First-principles data

Calculations on C₁₄H₄Se₁₂ in P1̄ (using the C₁₄H₄S₁₂ cell parameters) with GW (G0W0 from r²SCAN) yield a computed smallest direct gap of 1.804 eV.
Calculations on thiourea (CH4N2S) phase VI in Pnma (at 4 GPa) with r²SCAN+D3(BJ) yield a lattice constant a of 6.531 Å, a lattice constant b of 23.99 Å, a lattice constant c of 5.358 Å, a density of 1.807 g/cm³, a mean distance to the nearest neighbour of 1.139 Å and a shortest distance from S to its first shell of neighbours of 1.700 Å.
Calculations on BiMgZr in P4/nmm with DFT-HSE06 yield a computed band gap of 0.00 eV.
Calculations on AgLaO₈SSe in P3m1 (+2.4% (0001) biaxial strain) with DFT-PBEsol yield a volume of 15.9 Å³/atom.
Calculations on CdHg2ZnTe4 in I-4 with SevenNet-l3i5 (machine-learned potential) yield an elastic constant C44 of 20.25 GPa, a Poisson's ratio (Hill average) of 0.332, a longitudinal speed of sound in a polycrystal of 2.886 km/s, a transverse speed of sound in a polycrystal of 1.447 km/s and an elastic Debye temperature of 148.0 K.
With DFT-PBEsol, we obtain for CuAu-type In₀.₅Ga₀.₅P (+2.4% (001) biaxial strain) (remark: without LO-TO splitting) a highest zone-center phonon frequency of 323 cm-1. Experimentally, unstrained In0.5Ga0.5P (alloy, F-43m) has a highest zone-centre phonon of 372 cm⁻¹ (infrared transmission).
With PET-OMat-S (machine-learned potential), we obtain for Br₆CsKRe in F4̄3m (remark: not the ground state; without LO-TO splitting) a highest zone-center phonon frequency of 202 cm-1.
With DFT (LDA), we obtain for Bi₄CoFe₄ in I4/m a density of states within about 0.2 eV of the Fermi level of 0.871 states/eV per atom, a spin polarisation near the Fermi level of -39.03 % and a largest spin moment on one atom of 2.481 μB.
Calculations on C12H10Cl2HgN2O4 in P-1 (-3% biaxial strain in the (001) plane) with r²SCAN+D3(BJ) (remark: doubtful) yield a hole mass (harmonic mean over directions) of 1.925 m_e.
With SCAN, we obtain for ordered AgAlS₁.₅Te₀.₅ in C2 a mean electron effective mass of 0.22 m_e.
With r²SCAN+rVV10, we obtain for PtTaF6 in Fm-3m a density of states within about 0.2 eV of the Fermi level of 1.002 states/eV per atom.
Calculations on SrCaNi8Sn4 in I422 with PBEsol+DMFT yield a largest lasting moment of a d shell in the paramagnet of 0.074 μB, a largest instantaneous moment of a d shell of 0.956 μB and a mass enhancement of the quasiparticles of 1.355.
With r²SCAN+rVV10, we obtain for ordered LaFeSi₀.₅Ge₁.₅ in P1̄ (remark: doubtful: it includes the strain energy of another functional's geometry) a formation energy of -0.47 eV/atom.
Calculations on Pt₃SnTe₈ in P2/m (-1.5% (010) biaxial strain) with DFT-PBEsol (remark: doubtful: it relaxed to a cell whose proportions differ from the given one's by over 8%) yield a density of states within about 0.4 eV of the Fermi level of 0.381 states/eV per atom, an energy relative to the unstrained cell of 4.280 meV/atom and a mean in-plane stress, positive in tension of -1.833 GPa.
Calculations on Ta3ZnN in Cmcm (at 2 GPa) with HISS yield a volume of 13.9 Å³/atom.
Calculations on GaAlS2 in I4/mcm with DFT (LDA) yield a formation energy of -0.83 eV/atom.
Calculations on Ca₂Sb₂SeSr₂ in I4/mmm (using the Sr₂Ca₂Sb₂S cell parameters) with PBEsol0 yield a computed smallest direct gap of 2.258 eV.
With r²SCAN+rVV10, we obtain for CuGaSe₄Zn₂ in Pmm2 (remark: doubtful: it includes the strain energy of another functional's geometry) an energy relative to the I-42m order of 40.69 meV/atom.
With DFT-r2SCAN, we obtain for BaPt₂Si in Pmmn a volume of 23.0 Å³/atom.
With DFT-HSE06, we obtain for BaCdGa₂Zn in Imm2 (remark: without LO-TO splitting) a highest zone-center phonon frequency of 170 cm-1.
Calculations on InIr₂U₂ in P4/mbm with DFT-r2SCAN yield a net magnetic moment of 0.77 μB/atom.
With HSEsol, we obtain for Ir₄Pd₃V in I4/mmm (using the VIr₄Ni₃ cell parameters) a density of states within about 0.2 eV of the Fermi level of 0.562 states/eV per atom.
With EAM (force field), we obtain for Mo₉Ta₃W₄ in Pm3̄m a volume of 16.1 Å³/atom.
With DFT-PBEsol, we obtain for D022 VAl3 in I4/mmm a volume of 14.4 Å³/atom.